{"formula": "Pd2PtCo3O6", "sg": "C2/m", "case": "+1.5% biaxial strain in the (010) plane", "xc": "PBEsol", "longest center-to-vertex distance in the Co coordination polyhedron [Å]": 1.915, "(010) out-of-plane strain [%]": -1.265}
{"formula": "Zn3MgTe4", "sg": "Cm", "xc": "PBE+D3", "V/N [Å3/atom]": 30}
{"formula": "V2Cu2Al3Ge5", "sg": "Cmcm", "xc": "PBE", "theoretical gap between occupied and unoccupied bands at the sampled k-points (may overestimate the band gap, reported as 0 below 0.1 eV) [eV]": 0.00}
{"formula": "Ti3Zr4HfSi8", "sg": "Pm", "case": "+1.5% equibiaxial strain in (001), other strain components zero", "xc": "PBE", "nearest-neighbor distance averaged over all atoms [Å]": 2.583, "minimum distance from Ti to its nearest neighbors [Å]": 2.610, "longest center-to-vertex distance in the Ti coordination polyhedron [Å]": 2.838}
{"formula": "NiPtAgAl", "sg": "F-43m", "xc": "r2SCAN", "heat of formation [eV per atom]": -0.3}
{"formula": "MoSSe", "case": "two-dimensional (2D) nanosheet", "xc": "PBE", "remark": "doubtful", "ionization potential [eV]": 5.3}
{"formula": "NbZrBa2O6", "sg": "Fm-3m", "xc": "PBE", "remark": "without LO-TO splitting", "highest phonon wavenumber at q = 0 (without LO–TO splitting) [cm-1]": 720}
{"formula": "HfZrO4", "sg": "R-3m", "xc": "mBJ", "theoretical band gap [eV]": 4.7}
{"formula": "PbGaTi6", "sg": "P-6m2", "case": "uniaxial ε_[11-20] = +3%, ε⊥ = 0", "xc": "r2SCAN", "E_strained − E_unstrained [meV/atom]": 7.140, "uniaxial stress (tension positive) [GPa]": 4.401}
{"formula": "Sn2Ge2SeSTe2", "sg": "Pm", "case": "(001) biaxial strain, ε = -1.5%", "xc": "HSEsol", "theoretical band gap [eV]": 0.5}
{"formula": "Sn11Ga", "sg": "Cm", "case": "(001) biaxial strain, ε = -0.8%", "xc": "PBEsol", "DOS near EF (about ±0.4 eV) [states/eV per atom]": 0.467, "mean in-plane normal stress in the tension-positive convention [GPa]": -0.698}
{"formula": "Cs4RbF3Br2", "sg": "P4/mmm", "xc": "PBEsol", "me* [m₀]": 0.41}
{"formula": "NiPd2PtSi4", "sg": "Pm", "case": "(001) biaxial strain, ε = -1.5%", "xc": "r2SCAN", "DOS near EF (about ±0.2 eV) [states/eV per atom]": 0.294}
{"formula": "PtCo3GeSi3", "sg": "Pm", "xc": "LDA (VWN)", "theoretical band gap [eV]": 0.0}
{"formula": "Al2Y3BN6", "sg": "P3m1", "xc": "AM05", "me* [m₀]": 0.26}
{"formula": "CrPCl", "case": "two-dimensional (2D) nanosheet", "xc": "HSEsol", "theoretical band gap [eV]": 1.7}
{"formula": "Nb3Hf2CN4", "sg": "Immm", "xc": "WC", "DOS near EF (about ±0.2 eV) [states/eV per atom]": 0.397}
{"formula": "Zn10Mn2Eu", "sg": "Cmcm", "xc": "PBE+U", "magnetic moment per atom [μB/atom]": 1.1}
{"formula": "V2B3", "sg": "Cmcm", "case": "[001]–[010] shear strain: +1.5%", "xc": "PBE", "theoretical band gap [eV]": 0.0}
{"formula": "GaInN2", "sg": "P3m1", "case": "under uniaxial strain of -1.2% in the [0001] direction", "xc": "HSE06@PBE", "theoretical band gap [eV]": 1.4, "experimental value": "In0.5Ga0.5N (alloy, wurtzite, P63mc): band gap = 1.75 eV (film, 295 K, optical absorption)"}
{"formula": "δ2-molybdenum mononitride", "case": "uniaxial ε_[0001] = +1%, ε⊥ = 0", "xc": "LDA", "DOS near EF (about ±0.2 eV) [states/eV per atom]": 0.807, "avg. Fermi velocity vF [10⁵ m/s]": 3.601}
{"formula": "CsKI2", "sg": "P-3m1", "xc": "r2SCAN", "heat of formation [eV per atom]": -1.8}
{"formula": "C14 Laves phase Mg2Ba", "xc": "LDA", "V/N [Å3/atom]": 31, "experimental value": "volume = 34.16 Å³/atom (diffraction)"}
{"formula": "hexagonal lanthanum oxysulfide", "case": "(0001) biaxial strain, ε = -0.75%", "xc": "MACE-MPA-0 (machine-learned potential)", "remark": "without LO-TO splitting", "highest phonon wavenumber at q = 0 (without LO–TO splitting) [cm-1]": 370}